PBEsol gives intermetallic VMnCo₄Ga₂ in R3̄m, No. 166 ((0001)-plane biaxial strain: +3%, cell clamped out of plane) a density of states within about 0.4 eV of the Fermi level of 0.717 states/eV per atom, a spin polarisation near the Fermi level of 32.17 %, a largest spin moment on one atom of 3.026 μB, an energy relative to the unstrained cell of 29.79 meV/atom and a mean in-plane stress, positive in tension of 12.96 GPa.
DD-r²SCANH predicts that Ga₄AlP₅ (gallium aluminum phosphide) in I4̄m2, No. 119 has a theoretical smallest direct gap of 2.324 eV and a median energy of the optical transitions of 5.466 eV.
PBEsol+DMFT gives Ge₂La₂N₂PdPt in P4̄m2, No. 115 a largest lasting moment of a d shell in the paramagnet of 0.026 μB, a largest instantaneous moment of a d shell of 0.748 μB and a mass enhancement of the quasiparticles of 1.007.
LDA predicts that In₂CuCrS₄ (indium copper chromium sulfide) in Amm2, No. 38 has a theoretical band gap of 0.00 eV.
EAM (force field) gives intermetallic TaTiW₂ in Pm3̄m, No. 221 a shear modulus (Hill average) of 99.99 GPa, a Young's modulus (Hill average) of 260.1 GPa, a highest zone-centre vibration of the computed cell of 266.7 cm⁻¹, an energy relative to the Fm-3m order of -25.01 meV/atom, a Poisson's ratio (Hill average) of 0.300 and a longitudinal speed of sound in a polycrystal of 4.864 km/s.
HSE06+D3 gives uzonite (As₄S₅) a volume of 27.0 Å³ per atom. Experiment gives As4S5 (P21/m) a volume of 25.16 Å³/atom (diffraction).
SevenNet-0 (machine-learned potential) gives Al2PAs in P1 a longitudinal speed of sound in a polycrystal of 6.598 km/s, a transverse speed of sound in a polycrystal of 3.471 km/s and an elastic Debye temperature of 411.7 K.
r2SCAN gives BaO₃P in Fm3̄m, No. 225 a hole mass (harmonic mean over directions) of 0.793 m_e.